Computed values

1. BiPb₂Ba₃O₉ (P1̄, no. 2): r²SCAN volume 16.0 Å³ per atom
2. Y₆As₃P₂Se (C2/m, no. 12): r²SCAN volume 23.9 Å³ per atom
3. SnInCa (P6₃/mmc, no. 194): r²SCAN volume 28.7 Å³ per atom
4. SmPoCl (P4/nmm): r²SCAN+rVV10 volume 27.4 Å³ per atom
5. C₂₈H₃₂NiP₂S₂ (P1̄, no. 2): r²SCAN+rVV10 volume 9.7 Å³ per atom
6. Na₂CoSe₂O₈ (P1̄, no. 2): r²SCAN+U volume 13.7 Å³ per atom
7. FrLaSe₂O₈ (P3̄, no. 147): r²SCAN volume 21.3 Å³ per atom
8. PtCuS₂ (Pmna, no. 53): r²SCAN volume 18.3 Å³ per atom
9. GaCo₂La₅ (I4/mcm, no. 140): r²SCAN volume 26.8 Å³ per atom
10. SeF (P1, no. 1): r²SCAN+rVV10 volume 19.7 Å³ per atom
11. Ac4NiGa3O12 (I4/mmm): r²SCAN+U volume 12.2 Å³ per atom
12. Sn₄Pd₄Ca₃ (Immm, no. 71): r²SCAN volume 23.2 Å³ per atom
13. GdLa₃O₄Cl₄ (Pmm2, no. 25): r²SCAN volume 19.1 Å³ per atom
14. RaCe2MnS5 (I4/mcm): r²SCAN volume 24.6 Å³ per atom
15. La₄Sb₂AsP (P2/m, no. 10): r²SCAN+rVV10 volume 31.5 Å³ per atom
16. SrPt2Al4 (Pnma): r²SCAN volume 18.2 Å³ per atom
17. Pd₃IrGe₂ (Ibam, no. 72): r²SCAN volume 15.7 Å³ per atom
18. CsScSe₂O₆ (Pnma, no. 62): r²SCAN volume 17.4 Å³ per atom; vs experimental value: volume = 17.12 Å³/atom (298 K, diffraction)
19. ScTiAg (P4/nmm): r²SCAN volume 19.3 Å³ per atom
20. BiIn₆Mg₂ (C2/m, no. 12): r²SCAN volume 25.6 Å³ per atom
21. Mo₃W₂Mg₅Sr₁₀O₃₀ (C2/m, no. 12): r²SCAN volume 12.3 Å³ per atom
22. K2PaTaO6 (P4mm): r²SCAN volume 14.8 Å³ per atom
23. ZnPtCa (P6₃/mmc, no. 194): r²SCAN volume 20.7 Å³ per atom
24. Co₃GeSb₅ (P2/m, no. 10): r²SCAN volume 19.4 Å³ per atom